Crystal  Space group  Case  Functional  Remark  Result  measured
δ′-niobium nitride  -  oxygen on the nitrogen site, substituted fraction x = 1/18  MACE-MPA-0 (machine-learned potential)  -  ΔE_sub -0.4 eV  -
Fe5Co  P-3m1  -0.8% biaxial strain in the (0001) plane ({111} of the parent cubic lattice)  AM05  doubtful  near-Fermi-level density of states (DOS, window half-width ≈ 0.4 eV) 1.498 states/eV per atom; spin polarization near the Fermi level -8.76 %; highest spin magnetic moment among all atomic sites 2.181 μ_B  -
MnP-type palladium monogermanide  -  -  PW91  -  near-Fermi-level density of states (DOS, window half-width ≈ 0.4 eV) 0.300 states/eV per atom  -
ordered In0.25Al0.75N  P3m1  (11-20) face, film thickness 8.0 Å  HSE06@PBE  -  CBM depth below vacuum 3.6 eV  -
LaMnSi2  Cmcm  -  vdW-DF  -  near-Fermi-level density of states (DOS, window half-width ≈ 0.4 eV) 0.511 states/eV per atom; spin polarization near the Fermi level -22.24 %; highest spin magnetic moment among all atomic sites 1.835 μ_B  ordered moment = 2.07 μB (for Mn, 2 K, neutron powder diffraction)
wurtzite CdTe  P63mc  (10-10) surface, 16.2 Å film  PBE  -  valence band maximum below the vacuum level 5.3 eV  CdTe (F-43m): ionisation energy = 5.9 eV (sum of gap and electron affinity)
ordered Sc0.5In0.5N  R-3m  neutral vacancy on the nitrogen sublattice, in-plane biaxial strain of +1.6%, (0001) orientation (pseudocubic {111}), 28-atom simulation cell, elemental phases as reference  LDA  doubtful: it includes the strain energy of another functional's geometry  E_form 3.7 eV  -
NaTl-type LiZn  Fd-3m  (111) surface, 7.1 Å film  PBE  -  theoretical energy gap 0.0 eV  -
pyrite-type tin dioxide  Pa-3  -  r2SCAN  -  theoretical maximum gap around the Fermi energy 1.518 eV; theoretical energy separation between the highest filled and lowest empty states 1.518 eV  SnO2 (P42/mnm): band gap = 3.7 eV (n-type)
ordered AgI0.5Br0.5  P4/nmm  (100) face, film thickness 4.3 Å  PBE  -  valence band maximum below the vacuum level 5.7 eV  -
rock-salt zinc oxide  Fm-3m  (001) face, film thickness 6.5 Å  HSE06@PBE  -  theoretical direct band gap 3.425 eV  bulk ZnO (P63mc): band gap = 3.2 eV (300 K)
B2 nickel monoaluminide  -  (110) face, film thickness 10.1 Å  PBEsol  -  average nearest-neighbor distance ⟨d_NN⟩ 2.442 Å; slab thickness d between the centres of the outermost atoms 8.264 Å; closest atom–atom distance 2.392 Å  -
ScVGe2Si2  Amm2  -  MACE-MPA-0 (machine-learned potential)  -  G_VRH 72.54 GPa; Hill-averaged Young's modulus 175.4 GPa  -
NbWSe3Te  P3m1  phosphorus on the selenium site (site 3 of 3), biaxial ε_∥ = -1% on (0001), doping level 1/12  rev-vdW-DF2  doubtful  near-Fermi-level density of states (DOS, window half-width ≈ 0.4 eV) 0.534 states/eV per atom  -
FePb2TaO6  Fm-3m  -  PBEsol  -  a 7.978 Å  -
wurtzite silicon carbide  -  neutral lithium interstitial, 36 atoms per supercell  HSEsol  doubtful  net spin magnetic moment per cell 0.248 μ_B; highest spin magnetic moment among all atomic sites 0.004 μ_B  -
hcp titanium  -  neutral titanium self-interstitial, 36 atoms per supercell  PBE  -  near-Fermi-level density of states (DOS, window half-width ≈ 0.4 eV) 1.238 states/eV per atom  -
β-iron monoboride  -  -  PBEsol  -  near-Fermi-level density of states (DOS, window half-width ≈ 0.4 eV) 0.794 states/eV per atom; spin polarization near the Fermi level -64.68 %; highest spin magnetic moment among all atomic sites 1.184 μ_B  ordered moment = 1.1 μB (for Fe, 4 K, magnetisation)
WTa  Cmmm  -  PBEsol  -  near-Fermi-level density of states (DOS, window half-width ≈ 0.2 eV) 0.714 states/eV per atom; Fermi velocity averaged over the Fermi surface 6.664 10⁵ m/s  -
InGaAl2O6  R3  nitrogen on the oxygen site (3-fold site), 16.7% N doping  PBE  -  theoretical maximum gap around the Fermi energy 1.365 eV; theoretical energy separation between the highest filled and lowest empty states 0.475 eV  -
RuIr3O8  C2/m  -  PBEsol  -  near-Fermi-level density of states (DOS, window half-width ≈ 0.4 eV) 0.477 states/eV per atom  -
Ta2WMoP4  Cm  neutral molybdenum antisite on the tantalum site (site 1 of 2), 24 atoms per supercell  r2SCAN  -  near-Fermi-level density of states (DOS, window half-width ≈ 0.4 eV) 0.425 states/eV per atom  -
NbZrO4  P-4m2  neutral O vacancy (10-fold site), 24-atom cell, from the pure elements  PBEsol  -  E_form 5.0 eV  -
SnGeSi4O12  C222  -  r2SCAN  -  CBM effective mass 0.80 m_e  -
Zr4Ti2NbMoSi8  Cm  -  PET-MAD-S 1.6 (machine-learned potential)  -  formation energy from the elements -0.8 eV per atom  -
α-Zr  P63/mmc  (0001) surface, 7.7 Å film  WC  doubtful: it includes the strain energy of another functional's geometry  surface energy σ 1.7 J m-2  Zr (α (hcp), P63/mmc): mean surface energy = 1.9 J/m²
Ta2O5 (tantalum pentoxide)  Cmmm  (110) face, film thickness 7.4 Å  PBEsol  -  surface energy σ 0.7 J m-2  -
GeSiCSn  P3m1  (11-20) surface, 7.4 Å film  PBEsol  -  average nearest-neighbor distance ⟨d_NN⟩ 2.050 Å; slab thickness d between the centres of the outermost atoms 6.898 Å; closest atom–atom distance 1.780 Å  -
SrPbNiWO6  F-43m  -  WC  -  highest spin magnetic moment among all atomic sites 1.595 μ_B  -
Ga10AlInP10As2  P1  neutral arsenic self-interstitial, 24 atoms per supercell  revPBE  doubtful  net spin magnetic moment per cell 0.334 μ_B; highest spin magnetic moment among all atomic sites 0.043 μ_B  -
nitratine (NaNO3)  R-3c  neutral N vacancy, 40-atom cell  HSE06@PBE  -  theoretical energy separation between the highest filled and lowest empty states 3.315 eV; net spin magnetic moment per cell 1 μ_B; highest spin magnetic moment among all atomic sites 0.264 μ_B  -
MnCoB4  Pmm2  (110) face, film thickness 4.7 Å  r2SCAN  -  theoretical energy gap 0.0 eV  -